DFT results

## InAlPAs (space group #160), (0001) plane strained biaxially by +2%, remaining dimensions unchanged
GFN1-xTB (tight binding) results
remark: without LO-TO splitting
highest Γ-point phonon frequency: 341 1/cm

## rock salt SrTe (space group #225)
DFT-PBEsol results
remark: without LO-TO splitting
highest Γ-point phonon frequency: 120 1/cm

## Ni$_4$Cu$_5$Sn$_3$ (space group #156)
SevenNet-0 (machine-learned potential) results
remark: without LO-TO splitting
highest Γ-point phonon frequency: 195 1/cm

## NbSiC$_2$ (space group #156)
PET-OMAD-S (machine-learned potential) results
remark: without LO-TO splitting
highest Γ-point phonon frequency: 781 1/cm

## Sc$_2$CdS$_4$ (space group #122)
PET-OMAD-S (machine-learned potential) results
remark: without LO-TO splitting
highest Γ-point phonon frequency: 336 1/cm

## CuAu-type GaInAs$_2$, (001) plane strained biaxially by +1%, remaining dimensions unchanged
PET-OMat-S (machine-learned potential) results
remark: without LO-TO splitting
highest Γ-point phonon frequency: 223 1/cm

## NbSi$_3$C$_4$ (space group #115)
GFN1-xTB (tight binding) results
remark: without LO-TO splitting
highest Γ-point phonon frequency: 755 1/cm

## AlN (space group F-43m), -1.6% biaxial strain in the (001) plane
DFT-r2SCAN results
remark: without LO-TO splitting
highest Γ-point phonon frequency: 688 1/cm
experiment: AlN (F-43m): highest zone-centre phonon 646 cm⁻¹ (film, infrared spectroscopic ellipsometry)

## InGaS2 (space group P-6m2)
optB88-vdW results
remark: without LO-TO splitting
highest Γ-point phonon frequency: 332 1/cm

## P$_2$OSe$_2$ (space group #129)
DFT (LDA) results
remark: without LO-TO splitting
highest Γ-point phonon frequency: 470 1/cm

## In$_2$PAs (space group #115), +3.6% shear deformation between [110] and [001]
RPBE results
remark: without LO-TO splitting
highest Γ-point phonon frequency: 275 1/cm

## LiFeP (space group P4/nmm), +3% uniaxial strain along [001], other dimensions held
DFT-r2SCAN results
remark: without LO-TO splitting
highest Γ-point phonon frequency: 414 1/cm

## 2H-SiC (space group P63mc)
MEAM (force field) results
remark: without LO-TO splitting
highest Γ-point phonon frequency: 1250 1/cm
experiment: SiC (3C (zinc blende), F-43m): highest zone-centre phonon 797.5 cm⁻¹ (292 K, FTIR reflectance)

## Y$_2$RhZn (space group #123), -3% (001) biaxial strain
MACE-MPA-0 (machine-learned potential) results
remark: without LO-TO splitting
highest Γ-point phonon frequency: 145 1/cm

## L12 Pd$_3$Sn
PET-OMAD-S (machine-learned potential) results
remark: without LO-TO splitting
highest Γ-point phonon frequency: 203 1/cm

## InAlO$_3$ (space group #194), +1% uniaxial deformation along [0001], cell otherwise fixed
DFT-PBEsol results
remark: without LO-TO splitting
highest Γ-point phonon frequency: 738 1/cm

## InGaAlN$_3$ (space group #156)
SevenNet-0 (machine-learned potential) results
remark: without LO-TO splitting
highest Γ-point phonon frequency: 709 1/cm

## wurtzite InSb (space group P63mc), -0.75% uniaxial strain along [1-100]
DFT-PBEsol results
remark: without LO-TO splitting
highest Γ-point phonon frequency: 176 1/cm
experiment: unstrained InSb (zinc blende, F-43m): highest zone-centre phonon 180 cm⁻¹ (Raman spectroscopy)

## ZrTi6N7 (space group R-3m)
PET-OMAD-S (machine-learned potential) results
remark: without LO-TO splitting
highest Γ-point phonon frequency: 621 1/cm

## CoPt (space group #221)
DFT-PBE results
remark: without LO-TO splitting
highest Γ-point phonon frequency: 200 1/cm

## ScInGa$_2$O$_6$ (space group #146)
DFT-PBEsol results
remark: without LO-TO splitting
highest Γ-point phonon frequency: 649 1/cm

## cubic AlP
DFT-r2SCAN results
remark: without LO-TO splitting
highest Γ-point phonon frequency: 440 1/cm
experiment: zone-centre TO phonon 439.4 cm⁻¹ (zincblende, single crystal)

## AlCu (space group #123), -2% (110) biaxial strain
DFT-r2SCAN results
remark: without LO-TO splitting
highest Γ-point phonon frequency: 287 1/cm

## Al4P3As (space group R3m)
DFT-PBEsol results
remark: without LO-TO splitting
highest Γ-point phonon frequency: 454 1/cm